Calculated properties

compound & space group & system & theory & remark & result & measured \\
\hline
tungsten sulfoselenide (WSeS) & Cm & under biaxial strain of +2% in the (001) plane & PET-OMAD-S+D3(BJ) (machine-learned potential) & - & cell volume per atom 18.2 Å3/atom & - \\
Mg4SnGeSi2O12 & P1 & -1% biaxial strain in the (100) plane & DFT-PBEsol & - & longest Si–neighbour distance in the first coordination sphere 1.671 Å; out-of-plane strain ε$_⊥$ for the (100) orientation 1.077 % & - \\
Mg$_3$CdZn$_2$O$_6$ & P3m1 & - & MACE-MPA-0+D3(BJ) (machine-learned potential) & - & ΔE$_f$ -2.11 eV per atom & - \\
Ta$_2$PAsO$_{10}$ & Pm & under an applied pressure of 10 GPa & DFT-PBE & - & cell volume per atom 11.9 Å3/atom & - \\
klockmannite CuSe & P63/mmc & - & PET-OMAD-S (machine-learned potential) & - & cell volume per atom 19.4 Å3/atom & volume = 19.31 Å³/atom (diffraction) \\
CdAlS$_2$Cl & P2/m & under an applied pressure of 1.5 GPa & HSE06@PBE & - & calculated bandgap 2.30 eV & - \\
WMo5C6 & Amm2 & - & MACE-MPA-0 (machine-learned potential) & - & Voigt–Reuss–Hill shear modulus 163.6 GPa; isotropic Young's modulus in the Voigt–Reuss–Hill (VRH) scheme 429.9 GPa; ν$_{VRH}$ 0.314; longitudinal acoustic velocity (polycrystalline average) 7.804 km s⁻¹; polycrystalline transverse sound velocity 4.065 km s⁻¹; Debye characteristic temperature from elastic data 622.7 K & - \\
Au$_3$Ag$_2$In$_2$Sn$_2$ & Imm2 & under biaxial strain of -1.5% in the (100) plane & PW91 & - & average DOS within approximately ±0.2 eV of the Fermi level 0.359 states/eV per atom & - \\
TlAlO$_2$ & Fd-3m & - & DFT-PBEsol & - & lowest zone-center optical phonon frequency (negative if imaginary) -181.7 cm-1; mean high-frequency relative permittivity 5.415 & - \\
ZrSiGe$_2$ & P-4m2 & - & DFT-PBE & - & average DOS within approximately ±0.2 eV of the Fermi level 0.538 states/eV per atom; ⟨v$_F$⟩ 2.928 10⁵ m/s & - \\
SnGe$_5$Si$_2$ & R3m & under an applied pressure of 1.5 GPa & DFT-PBE & - & lattice parameter along the a axis 4.069 Å; unit-cell edge length c 39.88 Å; calculated density 4.688 g/cm³; ⟨d$_{NN}$⟩ 2.450 Å; distance from germanium to the closest atom in its first coordination shell 2.466 Å; longest Ge–neighbour distance in the first coordination sphere 2.656 Å & - \\
SnGeHf2O6 & - & sheet, +1% biaxial strain in its plane & DFT-r2SCAN & - & CBM effective mass 1.11 mₑ & - \\
TiWCo$_4$ & F-43m & - & DFT-r2SCAN & - & net magnetization 1.11 μB/atom & - \\
MgCdZn$_2$S$_4$ & Pm & - & rSCAN & doubtful: it includes the strain energy of another functional's geometry & ΔE$_f$ -1.08 eV per atom & - \\
ZB gallium(III) arsenide & - & under biaxial strain of +1.5% in the (001) plane & DFT-PBE & - & calculated density 4.974 g/cm³; ⟨d$_{NN}$⟩ 2.503 Å; distance from arsenic to the closest atom in its first coordination shell 2.503 Å; longest As–neighbour distance in the first coordination sphere 2.503 Å; out-of-plane strain ε$_⊥$ for the (001) orientation -1.234 % & unstrained GaAs (cubic, F-43m): density = 5.32 g/cm³ (298 K) \\
W$_3$MoCrN$_5$ & P3m1 & -0.5% uniaxial deformation along [0001] & DFT-PBEsol & doubtful & highest spin moment of any atom 0.600 μB & - \\
ZrPtS$_4$ & P2/m & - & MACE-MPA-0+D3(BJ) (machine-learned potential) & - & Voigt–Reuss–Hill shear modulus 21.47 GPa; isotropic Young's modulus in the Voigt–Reuss–Hill (VRH) scheme 56.45 GPa; ν$_{VRH}$ 0.314 & - \\
ZrSn4S10 & P-3m1 & - & GLLB-SC & - & harmonic average of the effective mass of holes over crystal directions 1.153 mₑ & - \\
PtCoO2 & R-3m & - & LAK & - & cell volume per atom 10.8 Å3/atom & - \\
CdBeSeTe & P3m1 & - & DFT-PBE & - & cell volume per atom 26.0 Å3/atom & - \\
WMoN$_2$ & Pmm2 & - & DFT-r2SCAN & - & average DOS within approximately ±0.2 eV of the Fermi level 0.521 states/eV per atom; ⟨v$_F$⟩ 5.542 10⁵ m/s & - \\
SnMoSe$_4$ & P3m1 & - & vdW-DF & doubtful & average DOS within approximately ±0.2 eV of the Fermi level 0.462 states/eV per atom & - \\
TaWP2Cl2 & P-6m2 & - & PBE+D3(BJ) & doubtful: the k-mesh, or the interpolation on it, may be too coarse & average DOS within approximately ±0.2 eV of the Fermi level 0.526 states/eV per atom & - \\
gallium(III) phosphide (GaP) & R-3m & under biaxial strain of +0.75% in the (0001) plane & DFT-PBE & - & cell volume per atom 21.4 Å3/atom & unstrained GaP (F-43m): volume = 20.24 Å³/atom (diffraction) \\